Calculated properties

At the HSE06@PBE level, AsPSrZn2 (P3m1, #156) shows a computed direct gap Eg,dir of 1.347 eV.

According to GGA-PBE, Au4In3Sn (Pmm2) has an average volume per atom of 22.1 Å^3/atom.

According to SevenNet-l3i5 (machine-learned potential), type-VIII clathrate silicon ([001] axis strained uniaxially by +1.2%) has a ΔE vs. the undeformed cell of 0.946 meV atom⁻¹ and an applied uniaxial stress (σ > 0 for tension) of 1.121 GPa.

In the lab, unstrained CuCl (P63mc) shows a = 3.91, c = 6.42 Å (high-temperature form, above 412 C). In the lab, unstrained CuCl (zincblende, F-43m) shows a density of 4.136 g/cm³. According to GGA-PBE, β-copper(I) chloride ([1-100] axis strained uniaxially by -2%) has a cell length a of 3.783 angstrom, a cell parameter along the c axis of 6.371 angstrom, a mass density of 4.102 g/cm³, an average nearest-neighbour interatomic distance of 2.333 angstrom, a shortest Cu nearest-neighbour distance of 2.333 angstrom and a longest Cu bond length in the first coordination shell of 2.368 angstrom.

According to HSE, CoF11NaZr2 (C2/m, #12) has a largest single-site spin moment (m_max) of 2.806 μ_B.

According to r²SCAN, Mg3Zn3S5Se (P3m1) has a reciprocal of the direction-averaged inverse hole effective mass of 0.475 m₀.

At the GGA-PBEsol level, CdSnSi2O6 (C2/c) (-1.2% biaxial strain in the (001) plane) shows a reciprocal of the direction-averaged inverse hole effective mass of 1.226 m₀, a ΔE vs. the undeformed cell of 2.350 meV atom⁻¹ and a mean in-plane normal stress in the tension-positive convention of -2.202 GPa.

According to HSE06@PBE, GeO5Sb2 (Cmc2_1, #36) ([100]–[001] shear strain: +2.25%) has a computed Eg of 3.38 eV.

According to GGA-PBE, LiAlW2O8 (P2) (-1.5% biaxial strain in the (100) plane) has a ΔE vs. the undeformed cell of 4.571 meV atom⁻¹ and a mean in-plane normal stress in the tension-positive convention of -4.322 GPa.

According to MACE-MPA-0 (machine-learned potential), ordered Sc0.5Ga0.5N (R-3m, #166) has an average volume per atom of 10.5 Å^3/atom.

According to GGA-PBE, ordered Sc0.6In0.2Al0.2N (Imm2, #44) (under biaxial strain of +1.5% in the (001) plane) has an average volume per atom of 11.5 Å^3/atom.

Experiment gives Ti (P63/mmc) a volume of 17.66 Å³/atom (diffraction). At the PET-OMAD-S (machine-learned potential) level, α-Ti (P63/mmc) shows an average volume per atom of 16.7 Å^3/atom.

At the GGA-PBEsol level, Ba2HfZrO6 (P4/mmm) (at 6 GPa) shows an average volume per atom of 14.0 Å^3/atom.

According to DFT-LDA, BaLi2Se2 (I4/mmm) has a conduction-band effective mass of 0.40 m₀.

At the GGA-PBEsol level, LaPbSn2 (P4/mmm, #123) (remark: doubtful) shows a Fermi velocity averaged over the Fermi surface of 5.448 10⁵ m/s.

At the GGA-PBEsol level, ordered PbS0.25Se0.5Te0.25 (Cm, #8) (under biaxial strain of +1.5% in the (100) plane) shows a longest Se bond length in the first coordination shell of 3.116 angstrom and a (100) out-of-plane strain of -1.665 %.

At the GGA-PBE level, Co3Cu (Cmmm, #65) shows a near-Fermi-level density of states (DOS, window half-width ≈ 0.2 eV) of 1.186 states/eV per atom, a Fermi velocity averaged over the Fermi surface of 2.608 10⁵ m/s, a spin polarisation near the Fermi level of -72.93 % and a largest single-site spin moment (m_max) of 1.668 μ_B.

At the GGA-PBEsol level, ordered Ge0.5Si0.5O2 (C222_1, #20) ([001] axis strained uniaxially by +1%) shows a conduction-band effective mass of 0.53 m₀.

At the GGA-PBE level, CNZr2 (P4/mmm, #123) shows an elastic stiffness coefficient c13 of 107.0 GPa, an elastic stiffness coefficient c33 of 497.6 GPa, an elastic stiffness coefficient c44 of 160.1 GPa, an intraband plasma frequency ωp (isotropic average) of 5.988 eV, a free-carrier plasma energy in the ab plane of 5.851 eV and a ħω_p,c of 6.254 eV.

According to GGA-PBEsol, C4LiPb2 (Amm2, #38) (remark: doubtful: it includes the strain energy of another functional's geometry) has a formation energy from the elements of 0.75 eV atom⁻¹.

According to r²SCAN, GeHfO8Sn2 (Cmm2, #35) (remark: doubtful: it includes the strain energy of another functional's geometry) has a formation energy from the elements of -2.34 eV atom⁻¹.

According to WC, O6RuSnSr2 (P4/mmm, #123) (external pressure of 5 GPa) has a near-Fermi-level density of states (DOS, window half-width ≈ 0.2 eV) of 0.455 states/eV per atom, a spin polarisation near the Fermi level of -6.75 % and a largest single-site spin moment (m_max) of 0.328 μ_B.

According to HSE06@PBE, S2SeZn3 (C222, #21) ([010] axis strained uniaxially by -1.2%) has a computed Eg of 2.01 eV.

At the GGA-PBEsol level, Nb3O9Pb2Sn (P-3m1, #164) (under biaxial strain of +0.8% in the (0001) plane) shows a near-Fermi-level density of states (DOS, window half-width ≈ 0.4 eV) of 0.350 states/eV per atom, a ΔE vs. the undeformed cell of 0.227 meV atom⁻¹ and a mean in-plane normal stress in the tension-positive convention of 0.722 GPa.